{"compound": "tetragonal B2Fe3", "space_group": "No. 127", "system": "under an applied pressure of 6 GPa", "method": "PBEsol+DMFT", "largest screened d-shell local moment in the paramagnetic phase [μ_B]": 1.032, "largest instantaneous d-electron local moment [μ_B]": 1.990, "quasi-particle mass in units of the bare band mass": 2.602}
{"compound": "Al2B6N5P3", "space_group": "P3m1", "system": "-1% uniaxial strain along [1-100]", "method": "LAK", "calculated bandgap energy [eV]": 0.55}
{"compound": "rhombohedral Nb3Pb2Ti3", "space_group": "No. 155", "method": "r2SCAN", "optical reflectivity at a wavelength of 589 nm [%]": 56.76, "absorption index k at 589 nm": 3.468, "refractive index at 193 nm": 1.807, "absorption index k at 193 nm": 2.348}
{"compound": "tetragonal BiCaCu", "space_group": "No. 129", "method": "HSE06", "calculated bandgap energy [eV]": 0.00}
{"compound": "trigonal Cs2S4ScY", "space_group": "No. 164", "method": "SevenNet-l3i5 (machine-learned potential)", "formation energy [eV atom⁻¹]": -1.76}
{"compound": "orthorhombic AlB2V2", "space_group": "No. 65", "system": "same cell size and shape as Mn2AlB2", "method": "r2SCAN", "density of states within about 0.2 eV of the Fermi energy [states/eV per atom]": 0.581, "spin polarization near the Fermi level [%]": -1.97, "largest atomic spin magnetic moment [μ_B]": 0.509}
{"compound": "wolframite indium niobate", "system": "(001) biaxial strain, ε = +2%", "method": "PBEsol", "volume [Å^3/atom]": 12.3, "experiment": "unstrained InNbO4 (P2/c): volume = 11.96 Å³/atom (diffraction)"}
{"compound": "monoclinic benzene (C6H6)", "system": "(001) biaxial strain, ε = +3%", "method": "HSE06+D3", "calculated direct band gap [eV]": 5.413, "strain energy Es [meV/atom]": 0.174, "mean in-plane normal stress in the tension-positive convention [GPa]": 0.279}
{"compound": "orthorhombic B3Ni4", "system": "under an applied pressure of 3 GPa", "method": "PBEsol", "density of states within about 0.4 eV of the Fermi energy [states/eV per atom]": 0.339}
{"compound": "cubic I6MnRb2", "space_group": "No. 225", "system": "same cell size and shape as K2MnI6", "method": "optB86b-vdW", "density of states within about 0.2 eV of the Fermi energy [states/eV per atom]": 0.366, "spin polarization near the Fermi level [%]": 19.92, "largest atomic spin magnetic moment [μ_B]": 3.279}
{"compound": "rhombohedral C4OSn5", "space_group": "No. 166", "method": "r²SCAN+D3(BJ)-ATM", "formation energy [eV atom⁻¹]": 0.76}
{"compound": "Mn4GeC2As", "space_group": "P-6m2", "method": "MACE-MPA-0 (machine-learned potential)", "Voigt–Reuss–Hill shear modulus [GPa]": 45.59, "Hill-averaged Young's modulus [GPa]": 113.2, "C11 [GPa]": 149.6, "C12 [GPa]": 38.51, "C13 [GPa]": 28.01, "C33 [GPa]": 167.8}
{"compound": "Rb2MoOCl5", "space_group": "I4mm", "method": "r2SCAN", "a-axis lattice constant [Å]": 7.088, "cell parameter along the c axis [Å]": 9.785, "density [g/cc]": 3.109, "average nearest-neighbor distance ⟨dNN⟩ [Å]": 2.502, "minimum first-shell coordination distance d_min of Rb [Å]": 3.493, "maximum first-shell bond length around rubidium [Å]": 3.588}
{"compound": "CaRuO4", "space_group": "I41/amd", "system": "-2% biaxial strain in the (001) plane", "method": "PBEsol+DMFT", "largest screened d-shell local moment in the paramagnetic phase [μ_B]": 1.243, "largest instantaneous d-electron local moment [μ_B]": 1.937}
{"compound": "Sc2NiCu2", "space_group": "I4/mmm", "method": "LDA", "density of states within about 0.2 eV of the Fermi energy [states/eV per atom]": 0.527}
{"compound": "MoCuAl2", "space_group": "P4/mmm", "system": "+2.4% biaxial strain in the (100) plane", "method": "rSCAN", "volume [Å^3/atom]": 14.1}
{"compound": "tetragonal CaNiO2", "space_group": "No. 123", "system": "under an applied pressure of 4 GPa", "method": "HSE06", "remark": "doubtful", "calculated bandgap energy [eV]": 1.57}
{"compound": "Hf3Sn", "space_group": "Pm-3n", "method": "r2SCAN", "volume [Å^3/atom]": 21.5}
{"compound": "hexagonal SiO2 (silicon dioxide)", "space_group": "No. 182", "system": "uniaxially strained by -2.4% along [11-20], zero transverse strain", "method": "DSH", "calculated bandgap energy [eV]": 10.59, "experiment": "unstrained SiO2 (amorphous): band gap = 8.9 eV (approximate)"}
{"compound": "orthorhombic AlB4N3P2", "space_group": "No. 42", "method": "rev-vdW-DF2", "formation energy [eV atom⁻¹]": -0.38}
{"compound": "cubic MnPdPtSi", "space_group": "No. 216", "system": "under an applied pressure of 4 GPa", "method": "LDA", "net spin moment [μB per atom]": 0.96}
{"compound": "hexagonal AlC2Zr5", "space_group": "No. 187", "method": "PET-OMat-S (machine-learned potential)", "remark": "without LO-TO splitting", "top zone-centre optical mode [cm^-1]": 544}
{"compound": "C4H12Br4FeP", "space_group": "F-43m", "system": "+2% biaxial strain in the (001) plane", "method": "rVV10", "remark": "without LO-TO splitting", "top zone-centre optical mode [cm^-1]": 3046}
{"compound": "tetragonal ordered La3Ga0.75Al0.25", "space_group": "No. 123", "method": "PBEsol", "C33 [GPa]": 65.20, "C44 [GPa]": 29.39, "ν (Hill average)": 0.285, "longitudinal wave velocity of the polycrystalline aggregate [km s⁻¹]": 3.299, "vt (polycrystal) [km s⁻¹]": 1.810, "θD^el [K]": 196.7}
{"compound": "rhombohedral Cl6HgMnNa2", "space_group": "No. 146", "method": "LDA", "volume [Å^3/atom]": 22.2}
{"compound": "rhombohedral CuIMn2O6", "space_group": "No. 146", "method": "CHGNet 0.3.0 (machine-learned potential)", "wavenumber of the lowest-lying optical phonon at the Brillouin zone centre (negative if imaginary) [cm^-1]": 72.17}
{"compound": "hexagonal NbS4W", "space_group": "No. 187", "method": "LDA", "volume [Å^3/atom]": 17.6}
{"compound": "cubic Mn4WZr", "space_group": "No. 216", "method": "SevenNet-l3i5 (machine-learned potential)", "wavenumber of the lowest-lying optical phonon at the Brillouin zone centre (negative if imaginary) [cm^-1]": 109.3}
{"compound": "orthorhombic ordered Mg0.25Zn0.75Se0.5Te0.5", "space_group": "No. 25", "method": "PBEsol", "remark": "without LO-TO splitting", "top zone-centre optical mode [cm^-1]": 305}
{"compound": "NbVRh6", "space_group": "P-6m2", "method": "r2SCAN", "C33 [GPa]": 520.5, "C44 [GPa]": 113.6, "ν (Hill average)": 0.285, "longitudinal wave velocity of the polycrystalline aggregate [km s⁻¹]": 6.359, "vt (polycrystal) [km s⁻¹]": 3.486, "θD^el [K]": 480.6}
{"compound": "tetragonal MnPd6Zn", "space_group": "No. 123", "method": "PBEsol", "volume [Å^3/atom]": 14.2}
{"compound": "PtS", "space_group": "P63mc", "method": "LDA", "volume [Å^3/atom]": 17.8, "experiment": "PtS (P42/mmc): volume = 18.36 Å³/atom (diffraction)"}